Calculations on K2NiF4-type dicalcium silicate in I4/mmm, #139 with PBEsol yield a mean atomic volume of 10.6 A^3/atom. Experiment gives Ca2SiO4 (P21/c) a volume of 12.32 Å³/atom (diffraction).
Calculations on Be10ZnCdO12 in P1, #1 ((010) biaxial strain, ε = +2%) with HSE06@PBE yield a calculated band-gap energy of 4.81 eV.